DFT results

In<sub>2</sub>Ir<sub>2</sub>MgY (P-3m1, #164)
functional: HSE12s
DOS within ~0.2 eV of E<sub>F</sub>: 0.335 states/eV per atom

cubic AsB (F-43m, #216)
functional: CHGNet 0.3.0 (machine-learned potential)
average volume per atom: 14.2 Å^3/atom
expt.: volume = 13.63 Å³/atom (diffraction)

V2In2N (R-3m)
functional: PET-MAD-S 1.6 (machine-learned potential)
shear modulus (VRH average): 54.21 GPa
E<sub>Hill</sub>: 139.6 GPa
C<sub>11</sub>: 170.4 GPa
C<sub>12</sub>: 88.64 GPa
C<sub>13</sub>: 58.90 GPa
C<sub>33</sub>: 233.8 GPa

As<sub>2</sub>In<sub>4</sub>PSb (R3m, #160)
functional: PET-OMat-S (machine-learned potential)
average volume per atom: 30.5 Å^3/atom

GeSbTe<sub>3</sub> (P2<sub>1</sub>/m, #11), at 0.5 GPa
functional: rVV10
min. optical phonon freq. at Γ (imag. as negative): 34.47 cm⁻¹

delafossite CuAlO2 (R-3m)
functional: hybrid DFT (HSE06)
computed min. direct gap: 3.997 eV

Lu2NbBiO8 (C2)
functional: DFT (r2SCAN)
min. optical phonon freq. at Γ (imag. as negative): 78.43 cm⁻¹
average high-frequency dielectric constant: 5.173
directionally averaged long-wavelength refractive index: 2.274

Ti4CN2 (I-4m2)
functional: DFT (r2SCAN)
computed band gap: 0.00 eV

AgHg2InSe4 (I-42m)
functional: hybrid DFT (HSE06)
formation energy from the elements: -0.43 eV per atom

SrMgCu2Si2 (P-3m1)
functional: PET-OMAD-S (machine-learned potential)
compression modulus: 69 GPa

Ba2Bi3 (Immm), +2% biaxial strain in the (001) plane, other dimensions held
functional: DFT (r2SCAN)
DOS within ~0.2 eV of E<sub>F</sub>: 0.468 states/eV per atom
strain energy: 8.445 meV atom⁻¹
mean in-plane normal stress in the tension-positive convention: 1.624 GPa

InPd<sub>3</sub> (Pm-3m, #221), +1% uniaxial strain along [001]
functional: DFT (r2SCAN)
remark: without LO-TO splitting
highest Γ-point phonon frequency: 196 cm⁻¹

GeH<sub>2</sub>S (Cm, #8)
functional: hybrid DFT (HSE06)
computed min. direct gap: 3.400 eV

IrNbSn (F-43m, #216)
functional: DFT (r2SCAN)
effective mass of electrons: 0.25 m_e

Cu<sub>2</sub>Ga<sub>3</sub> (P-3m1, #164), +2.25% uniaxial strain along [0001], other dimensions held
functional: DFT (r2SCAN)
DOS within ~0.2 eV of E<sub>F</sub>: 0.349 states/eV per atom
strain energy: 4.051 meV atom⁻¹
stress along the uniaxial loading direction (positive for tension): 3.388 GPa

L10 CoPt (P4/mmm, #123), -2% uniaxial strain along [001]
functional: DFT (r2SCAN)
cell length a: 2.691 Å
lattice parameter c: 3.656 Å
D<sub>calc</sub>: 15.93 g cm⁻³
average nearest-neighbour interatomic distance: 2.639 Å
shortest Pt–neighbor distance in the first coordination shell: 2.639 Å
longest Pt bond length in the first coordination shell: 2.691 Å
expt.: unstrained CoPt (P4/mmm): a = 2.691, c = 3.684 Å (diffraction); unstrained CoPt (phase not stated): density = 15.7 g/cm³ (X-ray density)

AlCu<sub>2</sub>Sn<sub>3</sub> (Fmm2, #42), -3.6% uniaxial strain along [010]
functional: DFT (PBEsol)
remark: without LO-TO splitting
highest Γ-point phonon frequency: 208 cm⁻¹

Sr2SF2 (P-3m1)
functional: DFT (r2SCAN)
cell length a: 4.166 Å
lattice parameter c: 6.899 Å
D<sub>calc</sub>: 3.929 g cm⁻³
average nearest-neighbour interatomic distance: 2.596 Å

spinel ZnGa2O4 (Fd-3m), -1% uniaxial strain along [111]
functional: r²SCAN+D3(BJ)-ATM
static ε<sub>r</sub>: 10.3
expt.: ZnGa2O4 (spinel, Fd-3m): static permittivity = 9.8 (at 9 GHz, depends on ceramic density)

AlGaNP (P3m1, #156), -2.25% uniaxial strain along [11-20]
functional: rSCAN
average volume per atom: 15.0 Å^3/atom

CaGaO<sub>5</sub>Ta (C2/c, #15)
functional: DFT (PBEsol)
average volume per atom: 12.9 Å^3/atom

InPd<sub>6</sub>V (P4/mmm, #123)
functional: DFT (PBEsol)
DOS within ~0.2 eV of E<sub>F</sub>: 0.548 states/eV per atom
spin polarization P close to the Fermi level: 24.51 %
shear modulus (VRH average): 81.32 GPa
E<sub>Hill</sub>: 214.0 GPa
C<sub>11</sub>: 271.7 GPa
C<sub>12</sub>: 159.7 GPa

Co9CuPd2 (Immm)
functional: GAM
formation energy from the elements: 0.10 eV per atom

CuO<sub>4</sub>Sr<sub>2</sub> (I4/mmm, #139), at 4 GPa
functional: DFT (r2SCAN)
average volume per atom: 12.6 Å^3/atom

Au<sub>2</sub>CuIr<sub>6</sub>Ta<sub>3</sub> (Immm, #71)
functional: MACE-MPA-0 (machine-learned potential)
formation energy from the elements: -0.36 eV per atom

Al<sub>2</sub>As<sub>4</sub>Ga<sub>5</sub>Sb<sub>3</sub> (R3m, #160)
functional: HISS
computed band gap: 0.63 eV

IrMo<sub>2</sub>Rh (Pmm2, #25)
functional: PET-OMat-S (machine-learned potential)
remark: without LO-TO splitting
highest Γ-point phonon frequency: 211 cm⁻¹

Cl<sub>4</sub>Cs<sub>2</sub>Yb (I4/mmm, #139), +1.5% biaxial strain in the (001) plane
functional: DFT (r2SCAN)
min. optical phonon freq. at Γ (imag. as negative): 35.83 cm⁻¹

AsLaTi (P4/nmm, #129)
functional: MS-PBEl
average volume per atom: 22.5 Å^3/atom

Hg<sub>2</sub>PbSe<sub>5</sub>Zn<sub>2</sub> (I-4m2, #119)
functional: DFT (PBEsol)
remark: without LO-TO splitting
highest Γ-point phonon frequency: 205 cm⁻¹

Co<sub>6</sub>Ge<sub>3</sub>TiZr<sub>2</sub> (Immm, #71)
functional: PET-OMat-S (machine-learned potential)
compression modulus: 167 GPa

LiSe<sub>3</sub>V (Cm, #8)
functional: DFT (PBEsol)
effective mass of electrons: 1.40 m_e